1. C12H8ClN3OS (space group P-1): HSE06 computed minimum direct band gap 3.72 eV, computed E_gap with SO coupling 3.67 eV
2. C12H24B2F8Na5NdO21 (space group R32): HSE06 (remark: 4f levels left out) computed minimum direct band gap 6.98 eV
3. K2RuCl4F2 (space group C2/m): HSE06 computed minimum direct band gap 2.41 eV
4. KOsF6 (space group R-3): r2SCAN computed minimum direct band gap 2.26 eV, computed E_gap with SO coupling 1.82 eV
5. Y2GeO5 (space group C2/c): GW (G0W0 from r²SCAN) computed minimum direct band gap 6.60 eV, VBM quasiparticle weight Z 0.78, Z factor at the conduction band edge 0.85, computed E_gap with SO coupling 6.60 eV, computed SOC-corrected minimum direct gap 6.60 eV
6. Tl6ICl5 (space group C2/m): r²SCAN+rVV10 computed minimum direct band gap 2.34 eV, computed E_gap with SO coupling 2.10 eV
7. GaSbO3 (space group Cc): HSE06 computed minimum direct band gap 3.46 eV, computed E_gap with SO coupling 3.39 eV, computed SOC-corrected minimum direct gap 3.44 eV
8. ZrO2 (space group Pca21): HSE06 computed minimum direct band gap 5.63 eV, computed E_gap with SO coupling 5.48 eV; vs lab value: ZrO2 (monoclinic, P21/c): smallest direct gap = 5.3 eV (electron energy loss spectroscopy); ZrO2 (phase not stated): band gap = 5.6 eV